Within DFT (PBEsol), Zn$_{4}$Sc$_{3}$Si$_{4}$ (No. 71) (-3.6% strain applied along the [010] axis) is found to have a volume of 15.7 Å³/atom.
Within hybrid DFT (HSE06), ordered Hg$_{0.75}$Zn$_{0.25}$S (No. 215) (P$\bar{4}$3m atomic arrangement) is found to have a volume of 24.4 Å³/atom.
Cu$_{2}$SiTe$_{3}$ (No. 44) (P = 2 GPa) was studied in DFT (r2SCAN), where its volume equals 25.2 Å³/atom.
Within DFT (r2SCAN), Hf5Mo4 (P-3m1) is found to have a volume of 18.8 Å³/atom.
Within r²SCAN+D3(BJ), W$_{3}$TaSe$_{8}$ (No. 25) ((010) plane strained biaxially by +0.8%) is found to have a volume of 21.1 Å³/atom.
C$_{11}$H$_{24}$Cl$_{6}$Tl$_{2}$Te$_{2}$ (No. 2) was studied in r²SCAN+D3(BJ), where its volume equals 13.6 Å³/atom.
Ru$_{2}$Ir$_{3}$ (No. 139) was studied in DFT (r2SCAN), where its volume equals 14.0 Å³/atom.
Within DFT (r2SCAN), niobium(II) oxide (No. 119) (remark: doubtful) is found to have a volume of 12.6 Å³/atom. Measurements on NbO (Pm-3m) find a volume of 12.44 Å³/atom (diffraction).
ordered ZnS$_{0.5}$Se$_{0.5}$ (No. 8) was studied in DFT (r2SCAN), where its volume equals 21.1 Å³/atom.
Within hybrid DFT (HSE06), Sc4In3N7 (I4/mmm) (I4/mmm order with 38% unlike pairs) is found to have a volume of 11.9 Å³/atom.
TlLuSe$_{2}$ (No. 166) was studied in DFT (PBEsol), where its volume equals 26.8 Å³/atom.
Within MACE-MPA-0 (machine-learned potential), spinel nickel orthogermanate (P = 2.5 GPa) is found to have a volume of 10.2 Å³/atom.